First-principles data

| Compound | Symmetry | Case | Functional | Remark | Result | experimental value |
|---|---|---|---|---|---|---|
| CeAlSn | I4$_{1}$md | - | GGA-PBEsol | - | magnetic moment per atom 0.3 μB per atom | - |
| hexagonal gallium mononitride | - | -2% biaxial strain in the (0001) plane | GGA-PBE | - | calculated minimum direct energy gap 1.787 eV | unstrained GaN (P63mc): band gap 3.4 eV (bulk) |
| Ba2RuNbO6 | P4/mmm | +2% uniaxial strain along [110] | LAK | - | magnetic moment per atom 0.1 μB per atom | - |
| SiGe$_{9}$ | Imm2 | -1.5% biaxial strain in the (100) plane | GGA-PBEsol | - | energy difference ΔE with respect to the unstrained lattice 5.392 meV atom⁻¹; average in-plane stress (tensile positive) -2.548 GPa | - |
| W3MoSi8 | P2/m | - | MS2 | doubtful: it includes the strain energy of another functional's geometry | formation energy per atom -0.2 eV/atom | - |
| TiSn$_{3}$S$_{4}$Se$_{4}$ | C2/m | +1.2% uniaxial strain along [001] | GGA-PBEsol | - | calculated band-gap energy 0.0 eV | - |
| Sc$_{3}$In$_{2}$N$_{5}$ | R-3m | -1.5% biaxial strain in the (0001) plane | MACE-MPA-0+D3(BJ) (machine-learned potential) | without LO-TO splitting | highest optical phonon frequency at Γ 586 cm^-1 | - |
| RuCoNi$_{2}$ | Cc | - | SevenNet-l3i5 (machine-learned potential) | - | volume per atom 12 Å³/atom | - |
| Cs$_{2}$AuGaI$_{6}$ | P4/mmm | - | r2SCAN meta-GGA | - | ρ$_{calc}$ 5.433 g/cm³; average nearest-neighbor distance 3.095 Å; unit cell dimension a 5.816 Å; c-axis length 11.69 Å; mean bond length between the Ga site and its 6 nearest neighbours 2.854 Å | - |
| MgNiCr$_{4}$O$_{8}$ | F-43m | +2.4% biaxial strain in the (111) plane | GGA-PBE | doubtful | density of states within about 0.4 eV of the Fermi energy 0.501 states/eV per atom; degree of spin polarisation around E$_{F}$ 21.86 % | - |
| HgCd$_{2}$SeTe$_{2}$ | I-4m2 | - | PET-OMat-S (machine-learned potential) | without LO-TO splitting | highest optical phonon frequency at Γ 153 cm^-1 | - |
| MnPtGa | F-43m | on the lattice of MnPtSb | PET-OMat-S (machine-learned potential) | without LO-TO splitting | highest optical phonon frequency at Γ 143 cm^-1 | - |
| TaMnB$_{4}$ | P6$_{3}$mc | spins ferromagnetic | GGA-PBEsol | - | magnetic moment per atom 0.2 μB per atom | - |
| Na$_{2}$LiS$_{3}$ | Amm2 | +1% biaxial strain in the (001) plane | GGA-PBEsol | - | unit cell dimension a 5.208 Å; length of lattice vector b 12.86 Å; c-axis length 7.288 Å; ρ$_{calc}$ 2.028 g/cm³; average nearest-neighbor distance 2.457 Å; minimum first-shell coordination distance d$_{min}$ of S 2.137 Å | - |
| vanadous chloride | C2/m | -2% biaxial strain in the (001) plane | PBE+D3(BJ) | doubtful | directional harmonic mean hole mass ⟨1/m$_{h}$*⟩⁻¹ 7.369 m_0 | - |
| Pb4SSeTe2 | Pmm2 | +0.8% biaxial strain in the (010) plane | r2SCAN meta-GGA | - | volume per atom 32 Å³/atom | - |
| GeBi$_{4}$Te$_{7}$ | P-3m1 | +0.5% biaxial strain in the (0001) plane | GLLB-SC | - | calculated band-gap energy 0.8 eV | unstrained GeBi4Te7 (P-3m1): band gap 0.21 eV (powder, temperature dependence of resistivity in the intrinsic region) |
| Fe$_{3}$GaP | Pm-3m | - | r2SCAN meta-GGA | - | density of states within about 0.2 eV of the Fermi energy 0.471 states/eV per atom; degree of spin polarisation around E$_{F}$ -24.91 %; largest local magnetic moment (spin contribution) 2.209 μB | - |
| CaPdF$_{6}$ | R-3 | -1% biaxial strain in the (0001) plane | GGA-PBEsol | - | calculated band-gap energy 2.1 eV | - |
| AuGd | Pm-3m | - | GGA-PBEsol | doubtful | density of states within about 0.2 eV of the Fermi energy 0.809 states/eV per atom; degree of spin polarisation around E$_{F}$ -11.22 % | - |
| Al$_{5}$InAs$_{6}$ | P31m | - | PET-OMAD-S (machine-learned potential) | - | volume per atom 24 Å³/atom | - |
| Ag2Y | Fd-3m | - | DFT-LDA | - | lowest optical phonon frequency at Γ (imaginary shown as negative) 57.43 cm^-1 | - |
| LiAuCuIn | F-43m | - | PET-OMat-S (machine-learned potential) | - | volume per atom 16 Å³/atom | - |
| cubic caesium lead bromide | - | +3% shear strain between [110] and [001] | CHGNet 0.3.0+D3(BJ) (machine-learned potential) | without LO-TO splitting | highest optical phonon frequency at Γ 118 cm^-1 | - |